Calculated properties

1. NdC3O6H3 (R3m): DFT-PBEsol volume 10.0 Å³ per atom [lab value: volume = 10.12 Å³/atom (296 K, diffraction)]
2. K2NaYF6 (Fm-3m): PET-MAD-S 1.6+D3(BJ) (machine-learned potential) polycrystalline longitudinal sound velocity 4.571 km s⁻¹, polycrystalline transverse sound velocity 2.277 km s⁻¹, θD from elastic constants 299.9 K
3. RbBSe3 (P21/c), +0.8% biaxial strain in the (100) plane: DFT-PBEsol electron band mass 0.89 m₀
4. ZrSc2BaS4 (C2/m), biaxially strained by +0.75% in the (001) plane: MACE-MPA-0 (machine-learned potential) volume 22.5 Å³ per atom
5. Zn5MgSe3Te3 (P3m1): DFT-PBEsol electron band mass 0.12 m₀
6. HfSc2BaO6 (I-42m): DFT-PBEsol directionally averaged hole effective mass (harmonic mean) 1.098 m₀
7. cubic cesium lead trichloride, external pressure of 2 GPa: DFT-PBE length of lattice vector a 5.583 Å, crystallographic density Dx 4.261 g/cm3, average distance from each atom to its closest neighbor 3.023 Å, mean bond length between the Cl site and its 2 nearest neighbours 2.791 Å [lab value: CsPbCl3 (cubic perovskite, Pm-3m) at ambient pressure: density = 4.168 g/cm³ (323 K, X-ray); CsPbCl3 (cubic, Pm-3m) at ambient pressure: a = 5.605 Å]
8. Zn4Hg4S7Se (P3m1): DFT-PBE crystallographic density Dx 5.953 g/cm3, average distance from each atom to its closest neighbor 2.452 Å, length of lattice vector a 4.049 Å, c lattice constant 26.86 Å, mean bond length between the Hg site and its 4 nearest neighbours 2.558 Å
9. ordered ZnS0.625Se0.375 (P3m1): PET-MAD-S 1.6 (machine-learned potential) bulk modulus K 69 GPa
10. SnSiC2 (P-4m2), +1% biaxial strain in the (100) plane, other dimensions held: GW (G₀W₀@PBE) calculated Eg (direct) 2.553 eV
11. Sn2Cu3Ni3 (Amm2), biaxially strained by -1.2% in the (100) plane: DFT-PBE longest Ni–neighbour distance in the first coordination sphere 2.795 Å, lattice strain perpendicular to the (100) planes 1.102 %
12. ScTaO4 (scandium orthotantalate) (Cmc21): DFT-r2SCAN (remark: doubtful: the result may have an error that comes from the set-up or the analysis) mean bond length between the Sc site and its 9 nearest neighbours 2.495 Å
13. Al2YbSb2 (P-3m1): PET-OMat-S (machine-learned potential) elastic stiffness constant C11 65.98 GPa, elastic stiffness constant C12 74.91 GPa, elastic stiffness constant C13 32.86 GPa, elastic stiffness constant C33 72.12 GPa, elastic stiffness constant C44 32.52 GPa
14. K5NaTe3 (P-62m): DFT-PBE (remark: doubtful) directionally averaged hole effective mass (harmonic mean) 1.330 m₀
15. Li3AsO4 (trilithium arsenate) (Pmn21): HSEsol calculated energy band gap 6.31 eV
16. Al3InSc2N6 (Amm2), biaxially strained by -2% in the (001) plane: DFT-PBE (remark: doubtful) min. Al–1NN distance 2.001 Å, longest Al–neighbour distance in the first coordination sphere 2.403 Å, lattice strain perpendicular to the (001) planes 1.997 %